formula & symmetry & case & theory & remark & result & lab value \\
\hline
wurtzite BeO & P63mc & (10-10) surface, 11.7 Å film & GGA-PBEsol & - & electron affinity 1.33 eV & BeO (P63mc): electron affinity 1.5 eV \\
InAlP2 & P3m1 & neutral Al vacancy, 36-atom cell & B3LYP & - & calculated maximum gap around the Fermi energy 1.584 eV; calculated ε(lowest unoccupied) − ε(highest occupied) 0.490 eV; largest atomic spin magnetic moment 0.124 μB & Al0.5In0.5P (alloy, F-43m): smallest direct gap 2.69 eV (film, 5 K) \\
MnSe & P-3m1 & - & DFT-LDA & - & largest atomic spin magnetic moment 4.220 μB & - \\
CoFe & Cmme & (001)-oriented surface, 7.9 Å film & MEAM (force field) & - & E_surf 2.41 J m-2 & - \\
Al5In3N4P4 & Cm & - & PET-OMat-S (machine-learned potential) & - & mean atomic volume 16.9 Å³ per atom & - \\
Al3InN4 & P3m1 & - & GGA-PBE & - & density ρ 4.391 g/cm3; mean nearest-neighbour (NN) spacing 1.925 Å; a 3.229 Å; cell length c 10.55 Å; mean separation ⟨d⟩ between aluminum and its 4 closest neighbors 1.936 Å; mean separation ⟨d⟩ between indium and its 4 closest neighbors 2.116 Å & - \\
GeSb2Te4 & R-3m & - & GGA-PBEsol & - & a 4.242 Å; cell length c 38.86 Å & a = 4.25, c = 41 Å (selected-area electron diffraction) \\
TaNbO5 & Pmn2_1 & (100)-oriented surface, 3.8 Å film & GGA-PBEsol & doubtful: it includes the strain energy of another functional's geometry & E_surf 0.64 J m-2 & - \\